Computed values

1T-TaS2 (space group No. 164) (+1.2% uniaxial strain along [11-20]) was studied in rVV10, where its volume per atom equals 20.1 Å^3/atom. As measured, unstrained TaS2 (Fmm2) has a volume of 35.06 Å³/atom (diffraction).
Within DFT (LDA), InGa2AsSb2 (space group No. 156) is found to have a volume per atom of 27.8 Å^3/atom.
Within DFT (LDA), CaGeBr4 (space group No. 12) is found to have a volume per atom of 28.6 Å^3/atom.
Within DFT-PBEsol, PdAg7 (space group No. 225) is found to have a volume per atom of 16.3 Å^3/atom.
PbSiGe6 (space group No. 82) (+3% biaxial strain in the (001) plane) was studied in DFT-HSE06, where its volume per atom equals 25.3 Å^3/atom.
WTaAl10 (space group No. 149) was studied in DFT-HSE06, where its volume per atom equals 15.6 Å^3/atom.
YLu3B4 (space group No. 8) was studied in DFT-r2SCAN, where its volume per atom equals 17.0 Å^3/atom.
Within DFT-r2SCAN, Ti6SiAs (space group No. 200) is found to have a volume per atom of 15.6 Å^3/atom.
Within DFT-PBEsol, Hf2NiGa (space group P4/mmm) is found to have a volume per atom of 16.5 Å^3/atom.
Within LDA+U, Ni4SnSiO8 (space group No. 216) (at 8 GPa) is found to have a volume per atom of 9.3 Å^3/atom.
InAl3As2Sb2 (space group No. 6) was studied in DFT-HSE06, where its volume per atom equals 27.3 Å^3/atom.
Within SevenNet-l3i5 (machine-learned potential), K2RbLaI6 (space group No. 146) is found to have a volume per atom of 53.9 Å^3/atom.
BaSrAg2Ge6 (space group No. 38) was studied in PET-OMAD-S (machine-learned potential), where its volume per atom equals 21.9 Å^3/atom.
Ca3SiO (space group No. 74) (-3.6% uniaxial strain along [010]) was studied in DFT-HSE06, where its volume per atom equals 20.4 Å^3/atom. As measured, unstrained Ca3SiO (Pnma) has a volume of 20.98 Å³/atom (diffraction).
Within DFT-HSE06, CaZnO2 (space group No. 152) is found to have a volume per atom of 13.9 Å^3/atom.
Within HSEsol+SOC, LaTiNi2Ge2 (space group No. 164) is found to have a volume per atom of 16.8 Å^3/atom.
B19 TiPd (space group Pmma) was studied in HISS, where its volume per atom equals 15.3 Å^3/atom. Experiment gives TiPd (Pm-3m) a volume of 16.08 Å³/atom (diffraction).
RbAsTe2 (space group No. 160) was studied in DFT (LDA), where its volume per atom equals 31.5 Å^3/atom.
CaCuPtSi2 (space group No. 119) was studied in MS1, where its volume per atom equals 16.7 Å^3/atom.
NiRh4Al5 (space group No. 83) was studied in DFT-PBEsol, where its volume per atom equals 12.9 Å^3/atom.
BaPd3Ga2 (space group No. 191) was studied in DFT (LDA), where its volume per atom equals 18.2 Å^3/atom.
CaHg2 (space group No. 74) was studied in PET-OMat-S (machine-learned potential), where its volume per atom equals 26.5 Å^3/atom.
BaZnIn3 (space group No. 119) was studied in MACE-MPA-0 (machine-learned potential), where its volume per atom equals 28.8 Å^3/atom.
Within DFT (LDA), CdZn5Se6 (space group No. 156) is found to have a volume per atom of 22.7 Å^3/atom.